First-principles data

HSE06 predicts that rhombohedral Bi2Au3KRb2 (space group R-3m) has a calculated VBM–CBM gap of 1.47 eV. HSE06 predicts that trigonal ordered Ga0.25Al0.75Sb0.25As0.75 (space group P3m1) (under biaxial strain of +1.2% in the (0001) plane) has a calculated VBM–CBM gap of 0.62 eV. ωB97X predicts that orthorhombic Sr3SiH2 (space group Cmcm) has a calculated VBM–CBM gap of 4.63 eV. HSE06+D3(BJ) predicts that triclinic C11H20As2O3 (space group P1) has a calculated VBM–CBM gap of 4.19 eV. HISS+SOC predicts that trigonal Zn5Pb3S6Te2 (space group P3m1) has a calculated VBM–CBM gap of 0.00 eV. PBEsol predicts that C4H14Br2CoN2O6 (space group P21/c) (on the lattice of C4H14Cl2CoN2O6) has a calculated VBM–CBM gap of 0.47 eV. r2SCAN-L predicts that orthorhombic GaAl2P3 (space group Immm) has a calculated VBM–CBM gap of 0.00 eV. PBEsol predicts that tetragonal Al3Co3Nb2 (space group P4mm) (uniaxially strained by +0.75% along [110]) has a calculated VBM–CBM gap of 0.00 eV. B3LYP gives rhombohedral HgNa4P2 (space group R-3m) a calculated VBM–CBM gap of 2.08 eV. As measured, unstrained AlFe (Pm-3m) has a band gap of 0 eV (metallic, no gap). MS0 gives B2 AlFe (uniaxially strained by +2% along [110]) a calculated VBM–CBM gap of 0.00 eV. PBEsol predicts that tetragonal In3CuAg12 (space group P4/mmm) (uniaxially strained by -2.4% along [110]) has a calculated VBM–CBM gap of 0.00 eV. Experiment gives Bi2Te2Se (R-3m) a band gap of 0.3 eV (kawazulite, rhombohedral tetradymite-type, single crystal, 295 K, infrared reflectance with Kramers-Kronig analysis). DD-r2SCANH gives tetradymite-type Bi2Te2Se (space group R-3m) a calculated VBM–CBM gap of 0.66 eV. GW (G0W0 from r2SCAN) predicts that KPF6 (space group R-3) (+1.8% shear strain between [0001] and [11-20]) (remark: doubtful: the cell may not be fully relaxed) has a calculated VBM–CBM gap of 12.70 eV. OFR2 predicts that orthorhombic ordered GaSbSe1.5Te1.5 (space group Imm2) (in the Sc2Sb2Se3Te3 lattice) has a calculated VBM–CBM gap of 0.00 eV. PBEsol+DMFT predicts that cubic ZnCr4Mo (space group F-43m) has a calculated VBM–CBM gap of 0.00 eV. HSE06 gives rhombohedral TiInTlKCl6 (space group R3) a calculated VBM–CBM gap of 2.60 eV.